Compound  Space group  Case  measured  Theory  Volume [Å³/atom]
trigonal Li1 Sn2 Zn1  P-3m1, no. 164  -  -  PBE  23
orthorhombic Ba1 O6 Ru2 Sr1  Imm2, no. 44  under biaxial strain of -2% in the (001) plane  -  LDA  12
CuAu-type In$_{0.5}$Ga$_{0.5}$As  -  under biaxial strain of -1.5% in the (001) plane  -  PET-MAD-S 1.6 (machine-learned potential)  25
orthorhombic Co1 Mn2 O3  Immm, no. 71  under biaxial strain of -0.8% in the (001) plane  -  PBEsol  10
trigonal Mo1 Nb1 Se8 W2  P3m1, no. 156  -  -  PBE+D3(BJ)  20
hexagonal Al1 W1  P-6m2, no. 187  -  -  PET-OMat-S (machine-learned potential)  16
Cd5S4Se  R3m  -  -  Stillinger-Weber (force field)  25
4H-SiC  -  -  SiC (51-layer polytype, R3m): volume 10.34 Å³/atom (diffraction)  PBEsol  10
B11 ZrAg  P4/nmm, no. 129  -  volume 19.85 Å³/atom (diffraction)  PET-MAD-S 1.6 (machine-learned potential)  20
cubic Fe1 Ni4 O8 Y1  F-43m, no. 216  -  -  PBE  11
rhombohedral Ba1 F2 Hf1 O2  R3m, no. 160  at p = 1.5 GPa  -  PET-OMAD-S (machine-learned potential)  14
Ru3RhCo2Al6  Cm  -3.6% biaxial strain in the (001) plane  -  PBE  12